Calculated properties

RhAuSn2 [C2/m] by r²SCAN => V/N 20.6 Å³ per atom
Li$_{2}$MgB$_{4}$C$_{4}$ [P2/c] by r²SCAN+rVV10 => V/N 8.4 Å³ per atom
LaAgO$_{2}$ (lanthanum silver oxide) [R-3m] by HSE => V/N 19.4 Å³ per atom
MoCuSi (molybdenum copper silicide) [P4/nmm] by r²SCAN => V/N 13.1 Å³ per atom
NaLi$_{2}$BO$_{3}$ [P2$_{1}$/m] by r²SCAN => V/N 9.6 Å³ per atom [lab value: NaLi2BO3 (P21/c): volume 9.78 Å³/atom (diffraction)]
monoclinic Cu$_{2}$SiS$_{3}$ by r²SCAN => V/N 17.4 Å³ per atom
Rb2Zn6O7 [Pnnm] by r²SCAN+rVV10 => V/N 13.2 Å³ per atom
CuMnS$_{2}$ (copper manganese sulfide) [Pna2$_{1}$] by r²SCAN => V/N 19.0 Å³ per atom
Ti$_{2}$Cu$_{2}$P$_{3}$ (titanium copper phosphide) [P6$_{3}$/mmc] by r²SCAN => V/N 14.7 Å³ per atom
TiTa4Mo3Te [P4/nmm] by rev-vdW-DF2 => V/N 17.8 Å³ per atom
Ti$_{3}$Au$_{2}$B$_{4}$ (titanium gold boride) [P-3m1] by r²SCAN => V/N 11.5 Å³ per atom
Li6Ba2Mg2Ti6O19 [R-3] by r²SCAN+U => V/N 11.1 Å³ per atom